Calculated properties

Measurements on unstrained LiBiO3 (Pccn) find an optical gap of 1.8 eV (diffuse reflectance). mBJ predicts that lithium bismuthate (LiBiO3) (R-3c) (lattice parameters set to LiNbO3 values) has a calculated smallest direct gap of 2.054 eV.
In experiments on unstrained BaTiO3 (tetragonal, P4mm), the smallest direct gap is 3.05 eV (single crystal, 298 K, from k^2 extrapolation, optical absorption edge). GW (G0W0@PBE) gives rhombohedral barium titanium oxide ((0001) plane strained biaxially by +0.8%) a calculated smallest direct gap of 4.747 eV.
HSE06@PBE gives marcasite-type ruthenium diphosphide ((100) plane strained biaxially by -1.5%) a calculated smallest direct gap of 1.740 eV.
HSE06@PBE gives ZnSnMg6Se8 (C2/m) ((001) plane strained biaxially by -3%) a calculated smallest direct gap of 2.097 eV.
Measurements on CdTe (P63mc) find a band gap of 1.47 eV (film, UV-Vis absorption). GGA-PBEsol gives wurtzite cadmium telluride a calculated smallest direct gap of 0.660 eV.
GGA-PBE gives Cd2HfPbO6 (I4/m) a calculated smallest direct gap of 0.820 eV.
HSEsol predicts that AlPO4 (P21) has a calculated smallest direct gap of 7.288 eV.
MS2 gives Zn2SSe (P3m1) a calculated smallest direct gap of 1.760 eV.
In experiments on Ta2O5 (Amm2), the band gap is 4.0 eV (powder, diffuse reflectance). HSE06@PBE predicts that tantalum(V) oxide (Ta2O5) (Pmm2) has a calculated smallest direct gap of 4.452 eV.
HSE predicts that a sheet of ScGeSbTe4 (remark: doubtful: the step to a band edge, which was taken from another method's bands, may not hold here) has a calculated smallest direct gap of 0.608 eV.
Experimentally, unstrained BeO (P63mc) has a band gap of 10.6 eV. GW (G0W0@PBEsol) predicts that bromellite (beryllia) ((0001) plane strained biaxially by +1%) has a calculated smallest direct gap of 10.13 eV.
HSE06@PBE gives TeSe11 (C2) (+2.4% biaxial strain in (001), no Poisson relaxation) a calculated smallest direct gap of 1.075 eV.
PBEsol0 gives PZT 50/50 (Pb2ZrTiO6) (Pmm2) ((001) plane strained biaxially by +3.6%) a calculated smallest direct gap of 4.338 eV.
HSE06@PBE gives CdZn5S6 (P3m1) (at 1.5 GPa) a calculated smallest direct gap of 2.699 eV.
GW (G0W0@PBEsol) predicts that Mo4S5Se3 (Pm) (Pm chemical order, 55% hetero-pairs) has a calculated smallest direct gap of 1.492 eV.
HSE06@PBE gives Cd2MgS3 (P63mc) (+2% biaxial strain in (10-10), no Poisson relaxation) a calculated smallest direct gap of 2.394 eV.